DFT results

crystal; symmetry; functional; average volume per atom [Å³ per atom]; measured
manganese iron silicide Mn2Fe3Si; No. 141; r2SCAN; 11.8; -
Th2Rh2Pb intermetallic; No. 127; r2SCAN; 23.3; -
B2BaO5Zn; No. 5; r2SCAN; 13.2; -
hafnium nickel silicide Hf3Ni2Si3; No. 63; r2SCAN; 15.1; volume 15.35 Å³/atom (diffraction)
Cr23C6; Fm-3m; r2SCAN; 10.6; volume 10.41 Å³/atom (diffraction)
MgZnSeS; P3m1; r²SCAN+rVV10; 22.6; -
LaNiO6RuSr; No. 7; r²SCAN+U; 12.2; -
sodium nickel hydride NaNi4H7; No. 139; r2SCAN; 7.2; -
hcp Ru; P63/mmc; r2SCAN; 13.5; volume 13.57 Å³/atom (diffraction)
anticotunnite rubidium sulphide; -; r2SCAN; 35.2; Rb2S (Fm-3m): volume 37.31 Å³/atom (diffraction)
pyrochlore lutetium titanate; No. 227; r2SCAN; 11.4; -
Ti2Bi intermetallic; No. 139; PBEsol; 19.8; -
scandium oxide Sc4O; No. 64; r²SCAN+rVV10; 19.2; -
magnesium ruthenium silicide Mg2RuSi2; No. 12; r²SCAN+rVV10; 16.7; -
copper neptunium selenide CuNpSe2; No. 14; r2SCAN; 22.3; volume 21.90 Å³/atom (100 K, diffraction)
potassium trisulfide; No. 36; r2SCAN; 27.3; volume 27.08 Å³/atom (diffraction)
WMoB2; Amm2; r2SCAN; 10.3; -
MgNbPd6 intermetallic; No. 123; r2SCAN; 15.2; -
PdS2Cl6; P-1; rev-vdW-DF2; 25.2; -
strontium zinc oxide SrZn2O3; No. 71; PBE0; 12.3; -
MgRb2SiTe4; No. 121; r2SCAN; 35.5; -
L12 Ir3Sc; -; r2SCAN; 15.0; -
titanium vanadium oxide Ti6VO12; No. 148; r2SCAN; 10.0; -
Al2As2O7Sr; No. 155; r2SCAN; 15.4; -